DFT results

Within rev-vdW-DF2, Bi2Te3-type indium(III) telluride is found to have a density of states within about 0.2 eV of the Fermi level of 0.292 states/eV per atom.
Ca1 Hf2 O6 Pb1 (No. 25) was studied in DFT-PBEsol, where its density equals 8.409 g/cm³, its mean distance to the nearest neighbour equals 2.081 Å, its lattice constant a equals 4.068 Å, its lattice constant b equals 5.753 Å, its lattice constant c equals 5.910 Å and its mean distance from the Pb site to its 12 nearest neighbours equals 2.936 Å.
Within Stillinger-Weber (force field), CdHgS2 (P3m1) (-3.6% biaxial strain in the (10-10) plane) is found to have a lowest optical phonon at the zone centre (negative if imaginary) of 74.00 cm⁻¹.
Within PET-OMat-S (machine-learned potential), Pt1 Ru3 (No. 25) is found to have a volume of 14.2 Å³/atom.
Within PET-MAD-S 1.6 (machine-learned potential), Ca1 H4 Rb2 (No. 139) ((110) in-plane biaxial strain of -3%) (remark: without LO-TO splitting) is found to have a highest zone-center phonon frequency of 1216 cm-1.
Within DFT-PBEsol, N3 Nb1 Ti1 Zr1 (No. 156) is found to have a volume of 10.5 Å³/atom.
ZrHfC2 (Pmmn) was studied in DFT-PBEsol, where its volume equals 12.5 Å³/atom.
ordered Cd₀.₅Hg₀.₅S₀.₅Te₀.₅ (No. 156) ((0001) in-plane biaxial strain of -1%) was studied in PET-OMat-S (machine-learned potential) (remark: without LO-TO splitting), where its highest zone-center phonon frequency equals 243 cm-1.
Within DFT-PBEsol, a sheet of Cr2IBr5 (-1% biaxial strain in its plane) (remark: doubtful) is found to have an electron affinity of 4.60 eV.
Within DFT-PBE, ScGe2SbTe5 (P3m1) (-0.75% biaxial strain in the (0001) plane) is found to have a hole mass (harmonic mean over directions) of 0.133 m_e.
Within DFT-r2SCAN, As4 Mo3 Ta1 (No. 36) is found to have a volume of 16.7 Å³/atom.
Within DFT-PBEsol, lead metastannate (No. 155) (remark: doubtful: it includes the strain energy of another functional's geometry) is found to have a formation energy of -1.45 eV/atom.
A nanosheet of gallium telluride was studied in HSE06@PBE, where its electron affinity equals 3.64 eV.
ordered In₀.₂₅Ga₀.₇₅Se₀.₇₅S₀.₂₅ (No. 156) was studied in PET-OMat-S+D3(BJ) (machine-learned potential) (remark: without LO-TO splitting), where its highest zone-center phonon frequency equals 310 cm-1.
alpha-molybdenum disilicide (No. 139) (-0.8% strain applied along the [110] axis) was studied in PBEsol+SOC, where its density of states within about 0.2 eV of the Fermi level equals 0.090 states/eV per atom.
Measurements on YPb3 (Pm-3m) find a volume of 27.89 Å³/atom (diffraction). YPb3 (Pm-3m) was studied in PET-MAD-S 1.6 (machine-learned potential), where its volume equals 28.8 Å³/atom.
Within DFT-r2SCAN, ordered Fe₃Ga₀.₅In₀.₅ (No. 123) (external pressure of 10 GPa) is found to have a density of states within about 0.2 eV of the Fermi level of 0.379 states/eV per atom, a spin polarisation near the Fermi level of -39.68 % and a largest spin moment on one atom of 2.554 μB.
In experiments on MgFe2O4 (Fd-3m), the ordered moment is 2.48 μB (spinel, for Fe, Fe3+ on octahedral B site, 14 mol% Mg on A sites, neutron diffraction). spinel magnesium ferrite was studied in DFT-PBEsol (remark: not the ground state), where its density of states within about 0.4 eV of the Fermi level equals 0.750 states/eV per atom, its spin polarisation near the Fermi level equals -1.09 % and its largest spin moment on one atom equals 3.486 μB.
Ag1 Al1 O8 Pt3 (No. 160) ((0001) in-plane biaxial strain of +2%, no out-of-plane cell relaxation) was studied in DFT-PBEsol (remark: doubtful), where its mean electron effective mass equals 1.20 m_e.
Pd1 Pt3 Si4 (No. 6) (+1.5% strain applied along the [100] axis) was studied in DFT-PBEsol, where its volume equals 14.9 Å³/atom.
Within DFT-PBEsol, AuAsSSe (Amm2) (at 1 GPa) is found to have a lattice constant a of 3.760 Å, a lattice constant b of 3.470 Å, a density of 8.029 g/cm³, a mean distance to the nearest neighbour of 2.538 Å and a mean distance from the As site to its 8 nearest neighbours of 2.863 Å.
Ni2 Th1 (No. 191) was studied in DFT-r2SCAN, where its density of states within about 0.2 eV of the Fermi level equals 1.097 states/eV per atom and its mean Fermi velocity equals 3.002 10⁵ m/s.
Within DFT-PBE, MgZn7O8 (R3m) (-0.5% biaxial strain in the (10-10) plane) is found to have a hole mass (harmonic mean over directions) of 0.527 m_e, an energy relative to the unstrained cell of 0.417 meV/atom and a mean in-plane stress, positive in tension of -0.919 GPa.
Within DFT-PBE, TiNb3Ru4 (P4/mmm) (-1.2% biaxial strain in the (001) plane) is found to have a density of states within about 0.2 eV of the Fermi level of 1.177 states/eV per atom, an energy relative to the unstrained cell of 4.250 meV/atom and a mean in-plane stress, positive in tension of -2.650 GPa.